Simulation summary

Compound & Space group & System & Method & Remark & Result & observed \\
\hline
Li3BiBrCl5 & P1 & - & r2SCAN, for one domain at 0 K & - & unsigned longitudinal piezoelectric modulus d in the c direction 8.2 pC/N & - \\
Ho$_{2}$CoGe$_{6}$ & Amm2, #38 & - & DFT (r2SCAN) & - & ρ 8.06 g/cc; energy relative to competing phases 36 meV atom⁻¹; total DOS at the Fermi energy 0.41 per eV per atom & - \\
Li$_{2}$RuSi & P4$_{2}$/mmc, #131 & - & DFT (r2SCAN) & - & calculated E$_{gap}$ 0.0 eV & - \\
PdGeS$_{3}$ & Pmma, #51 & temperature: 300, carriers: holes, doping: 19 & strained cells' stresses (r2SCAN+rVV10) & - & longitudinal elastic constant supplied to AMSET 54 GPa & - \\
tetragonal CsAgCl$_{2}$ & - & - & DFT (r2SCAN) & - & effective mass of electrons 0.38 m0 & - \\
AgBiTe$_{2}$ & R$\bar{3}$m, #166 & element: Ag & PBEsol, harmonic & - & lowest optical phonon frequency at Γ (PBEsol, negative if imaginary) 62 cm⁻¹; highest zone-centre vibrational frequency in PBEsol neglecting LO–TO splitting 117 cm⁻¹; PBEsol frequency of the softest cell-doubling mode (negative values denote imaginary modes) -20 cm⁻¹; GGA-PBEsol frequency of the leading phonon instability (negative, 0 if absent) -20 cm⁻¹; maximum lattice vibrational frequency at the PBEsol level 132 cm⁻¹ & - \\
Rb$_{2}$PtSe$_{2}$ & Immm, #71 & - & r2SCAN+rVV10 & - & ρ 6.06 g/cc; energy relative to competing phases -93 meV atom⁻¹; cohesion energy 3.69 eV/atom & - \\
Hg$_{2}$AuTaF$_{6}$ & P$\bar{3}$1m, #162 & - & DFT (r2SCAN) & - & calculated E$_{gap}$ 0.0 eV & - \\
YAlSi & Cmcm, #63 & - & r2SCAN+rVV10 & - & magnetic moment per atom 0.0 μB per atom & - \\
CsBa2Ta3O10 & P4/mmm & - & DFT (r2SCAN) & - & ρ 7.39 g/cc; energy relative to competing phases -4 meV atom⁻¹; cohesion energy 6.74 eV/atom & - \\
tetragonal scheelite BiVO4 & I41/a & - & r2SCAN+rVV10 & - & calculated V(dE_g/dV) 3.72 eV; pressure derivative of the band gap -25.7 meV per GPa; calculated hydrostatic deformation potential of the lowest direct gap (dE_g^dir/dlnV) 3.16 eV & - \\
PbSnF$_{4}$ & Pmmn, #59 & - & r2SCAN+rVV10 & - & maximum zone-center phonon frequency without the nonanalytic correction 399 cm⁻¹; phonon frequency ω of the strongest Raman-active mode with 120 < ω < 400 cm⁻¹ 121 cm⁻¹; Raman efficiency of the most intense line between 120 and 400 cm⁻¹ 127.7 10⁻⁹ per cm and steradian; total Raman dS/dΩ (non-LO modes, 120–400 cm⁻¹) 305.6 10⁻⁹ per cm and steradian; area of the dominant Raman band in the 120–400 cm⁻¹ window normalised to the whole-spectrum area 35 % & - \\
Heusler LuPd$_{2}$In & - & - & r2SCAN, from the optical spectrum & - & ω$_{p}$,intra 6.31 eV & - \\
ScTi$_{4}$C$_{2}$N$_{3}$ & R$\bar{3}$m, #166 & - & DFT (r2SCAN) & - & ρ 4.99 g/cc; cohesion energy 6.87 eV/atom; total DOS at the Fermi energy 0.254 per eV per atom & - \\
Fe3Se2S4 & P21/c & temperature: 600, doping: 21 & DFT (r2SCAN) & - & N$_{v}$*K* at 600 K for an electron density of 10²¹ cm⁻³ 4.0; peak σS² along the most favorable axis relative to σS² along the least favorable axis at equal n-type doping (600 K) 1.8; hole complexity factor at 600 K and p = 10²¹ cm⁻³ 1.8; p-type power factor anisotropy at 600 K (best-axis peak over worst-axis value at the same doping) 1.1 & - \\
KAu4In4 & P42/nmc & - & r2SCAN+rVV10 & - & average volume per atom 24 Å³/atom & - \\
YThAs$_{2}$ & R$\bar{3}$m, #166 & - & DFT (r2SCAN) & - & bulk resistivity at room temperature 18 μΩ cm & - \\
LaICl$_{2}$ & P2$_{1}$/m, #11 & - & r2SCAN+rVV10 & - & frequency of the lowest Γ-point optical mode 71 cm⁻¹; highest optical phonon frequency for q → 0 including the nonanalytic term 256 cm⁻¹; mean wavenumber of the polar vibrational modes 128 cm⁻¹ & - \\
LiPrCl$_{4}$ & P$\bar{6}$, #174 & temperature: 300 & PET-OMat, anharmonic (SCPH), on a structure that the potential relaxed and DFT didn't & - & static ω$_{min}$ in the supercell (SCPH, ML potential, T = 300 K) -64 cm⁻¹; static-limit frequency of the lowest-lying mode that doubles the unit cell, from SCPH at 300 K with a machine-learned force field -64 cm⁻¹; lowest static optical phonon frequency at Γ, if that mode is polar (SCPH, ML potential, 300 K) -49 cm⁻¹; SCPH anharmonicity parameter σ at T = 300 K with quantum nuclear motion, using a machine-learning interatomic potential 0.54; anharmonicity measure σ^A at 300 K without zero-point motion (SCPH, machine-learned potential) 0.51 & - \\
Cs3BP2 & P21/c & no spin & r2SCAN+rVV10 & - & average volume per atom 38 Å³/atom & Cs3BP2 (C2/c): volume 36.78 Å³/atom (diffraction) \\
TiPtZn$_{2}$ & Fm$\bar{3}$m, #225 & - & r2SCAN+rVV10 & - & flat-surface absorptance averaged over the solar spectrum 51 % & - \\
Bi$_{2}$PoSe$_{2}$ & R$\bar{3}$m, #166 & - & r2SCAN+rVV10 & - & average volume per atom 32 Å³/atom & - \\
Pd$_{4}$PtHgSe & P4/mmm, #123 & - & DFT (r2SCAN) & - & flat-surface absorptance averaged over the solar spectrum 36 %; −Re(ε)/Im(ε) at a wavelength of 633 nm 0.42; reflectance (633 nm) 62 %; T$_{vis}$ (daylight, 10 nm thick film) 25 %; absolute reflectance anisotropy between polarizations at 633 nm 1 points; avg. imaginary dielectric constant from band-to-band transitions (800–2500 nm) 56.7 & - \\
RbLi2AcF6 & P4/mmm & - & DFT (r2SCAN) & without LO-TO splitting & highest Γ-point phonon frequency 447 cm⁻¹ & - \\